Simulation summary

| crystal | space group | system | expt. | theory | remark | result |
|---|---|---|---|---|---|---|
| indium(II) sulfide (InS) | Pnnm | (001) biaxial strain, ε = -1.6% | unstrained InS (Pnnm): smallest direct gap = 2.44 eV (single crystal, 300 K, optical measurements) | PBEsol | doubtful: it relaxed to a cell whose proportions differ from the given one's by over 8% | calculated smallest direct gap 1.281 eV |
| cadmium diphosphide (CdP2) | I4122 | - | CdP2 (P43212): band gap = 2.02 eV (single crystal, 293 K) | GW (G0W0@PBEsol) | - | calculated smallest direct gap 1.948 eV |
| pyrite-type GeN2 | - | at 20 GPa | - | mBJ | - | calculated smallest direct gap 5.022 eV |
| Cs3K2AgSb2 | R-3m | (0001) biaxial strain, ε = -3% | - | HSE06 | - | calculated smallest direct gap 2.061 eV; energy relative to the unstrained cell 9.420 meV/atom; mean in-plane stress, positive in tension -1.262 GPa |
| AgPCO | P21/m | - | - | HSE06+D3 | - | calculated smallest direct gap 3.025 eV |
| antimony(III) bromide (SbBr3) | P-1 | at 4 GPa | - | HSE06+D3(BJ) | - | calculated smallest direct gap 2.589 eV |
| ordered ZnSnAs1.5Sb0.5 | C2 | - | - | mBJ | - | calculated smallest direct gap 0.496 eV |
| SnSi3 | R3m | +1.6% biaxial strain in the (0001) plane | - | PBEsol | - | calculated smallest direct gap 0.216 eV |
| ordered Sc0.125Ga0.375Al0.5N | P3m1 | - | - | DD-PBE0 | - | calculated smallest direct gap 4.624 eV |
| Ca2PtH4 | I4/mmm | - | - | BEEF-vdW | - | calculated smallest direct gap 0.764 eV |
| ordered In0.8Ga0.2Sb | Imm2 | (001) biaxial strain, ε = -2.4% | unstrained In0.8Ga0.2Sb (alloy, F-43m): band gap = 0.23 eV (polycrystal, 300 K, electrical and optical) | HSE06 | - | calculated smallest direct gap 0.341 eV |
| K2CdBr2Cl2 | C2/m | (001) biaxial strain, ε = -2.25% | - | HSE06 | - | calculated smallest direct gap 4.769 eV; energy relative to the unstrained cell 2.447 meV/atom; mean in-plane stress, positive in tension -0.561 GPa |